Pb2ZrNbO6 (space group R3m), Au substituting for Pb (site 1 of 2), 1 in 8
functional: hybrid DFT (HSE06)
DOS near EF (about ±0.4 eV): 0.191 states/eV per atom

MoTe2, sheet
functional: MGGAC
calculated largest eigenvalue gap in the neighborhood of the Fermi level: 1.116 eV
calculated HOMO-LUMO gap: 1.116 eV

PtNiF2 (space group R-3m)
functional: PBEsol+SOC
DOS near EF (about ±0.2 eV): 0.618 states/eV per atom
maximum local spin moment: 1.602 Bohr magnetons
maximum on-site orbital magnetic moment (absolute value): 0.128 Bohr magnetons

CaMgInZn4 (space group I-4m2)
functional: DFT (LDA)
DOS near EF (about ±0.4 eV): 0.369 states/eV per atom

CaMnF6(001) surface (space group Fm-3m), 12.1 Å film
functional: hybrid DFT (HSE06)
surface energy γ: 0.3 J m⁻²

Ca2Ag(110) surface (space group Pnma), 7.1 Å film
functional: DFT (PBEsol)
E_vac − EF: 3.0 eV

PtAuBi2(11-20) surface (space group R-3m), 8.0 Å film
functional: WC
DOS near EF (about ±0.2 eV): 0.528 states/eV per atom

Nb3WSi2C6 (space group P3m1), Ga_Si (site 1 of 2), 1 in 6
functional: DFT (PBEsol)
substitutional energy: 0.6 eV

MnNi3Ga2(10-10) surface (space group P-3m1), 7.0 Å film
functional: DFT (r2SCAN)
E_vac − EF: 4.7 eV

V9W (space group P21/m), (100) surface, 14.0 Å film
functional: DFT (r2SCAN)
surface energy γ: 3.1 J m⁻²

RuPdGa2 (space group Fm-3m), Pd_Ga^0, 32-atom cell
functional: DFT (r2SCAN)
average outward breathing displacement of the defect's nearest neighbours: 0.089 Å
maximum host-atom displacement Δr_max: 0.097 Å

LaCu2Sb2 (space group Cmme), Cd_Sb (4-fold site), 1 in 12
functional: DFT (PBEsol)
DOS near EF (about ±0.4 eV): 0.289 states/eV per atom

BaNb2O6 (space group Pbam)
functional: DFT (r2SCAN)
calculated electronic band gap: 3.1 eV
experiment: BaNb2O6 (C2221): band gap 3.77 eV (powder, diffuse reflectance)

RbK3Cu2As2 (space group Pm), Zn substituting for Cu, 1 in 8
functional: DD-r²SCANH
remark: doubtful: the k-mesh, or the interpolation on it, may be too coarse
calculated largest eigenvalue gap in the neighborhood of the Fermi level: 0.896 eV
total magnetization of the cell: 1 Bohr magnetons
maximum local spin moment: 0.076 Bohr magnetons

ZrGa2Al3(001) surface (space group C2/c), 3.9 Å film
functional: HSE12s
DOS near EF (about ±0.2 eV): 0.360 states/eV per atom

TaSi2 (space group P3212), Ti_Si, 1 in 18
functional: hybrid DFT (HSE06)
DOS near EF (about ±0.4 eV): 0.254 states/eV per atom

W2Al(11-20) surface (space group P-3m1), 6.6 Å film
functional: hybrid DFT (HSE06)
calculated electronic band gap: 0.0 eV

InAuNiSn (space group P3m1), In_Ni^0 (next to 2 Au, 3 In and 3 Sn), 36-atom cell, from the pure elements
functional: hybrid DFT (HSE06)
remark: doubtful: it includes the strain energy of another functional's geometry
E_form: 1.3 eV

NiV2Se4(010) surface (space group C2/m), 8.3 Å film
functional: HISS
remark: doubtful: it includes the strain energy of another functional's geometry
surface energy γ: 0.6 J m⁻²

WPd5Cu4(110) surface (space group P4/mmm), 5.9 Å film
functional: r²SCAN+SOC
remark: doubtful
DOS near EF (about ±0.2 eV): 0.602 states/eV per atom

Ti2Ni2Zn3 (space group R-3m)
functional: DFT (LDA)
calculated electronic band gap: 0.0 eV

Al3GaP4S12Se4 (space group P1)
functional: PET-MAD-S 1.6+D3(BJ) (machine-learned potential)
formation enthalpy: -0.7 eV atom⁻¹

MoMnNi14 (space group P4/mmm), Fe_Ni (site 1 of 5), 1 in 28
functional: MACE-MPA-0 (machine-learned potential)
substitutional energy: -0.4 eV

PtNiCu2 (space group I4/mmm), Mn substituting for Ni, 1 in 8
functional: DFT (PBEsol)
substitutional energy: -0.5 eV

Sn4Ge4SSe7 (space group Pm), Br_Se (site 5 of 5), 1 in 14
functional: r²SCAN+rVV10
substitutional energy: 0.6 eV

NaBGeO4(100) surface (space group I-4), 7.2 Å film
functional: vdW-DF-cx
ionization energy: 5.0 eV

KLi2F3(100) surface (space group I4/mmm), 9.4 Å film
functional: r²SCAN+D3(BJ)
conduction band minimum below the vacuum level: 0.5 eV

KAgSe (space group P4/nmm), V_Ag^0, 24-atom cell, from the pure elements
functional: optB88-vdW
remark: doubtful: it includes the strain energy of another functional's geometry
E_form: 0.6 eV

Cr5NiS8 (space group P-1)
functional: DFT (PBEsol)
remark: not the ground state
formation enthalpy: -0.7 eV atom⁻¹

Cu4Au4In (space group Cm)
functional: PET-MAD-S 1.6 (machine-learned potential)
B0: 114 GPa

ordered Ga0.7Al0.3 (space group P-1), Li_Ga (site 4 of 4), 1 in 28
functional: hybrid DFT (HSE06)
remark: doubtful: it includes the strain energy of another functional's geometry
substitutional energy: -0.8 eV

Ca3Mg2In2(010) surface (space group Immm), 10.0 Å film
functional: HSE12s
calculated electronic band gap: 0.0 eV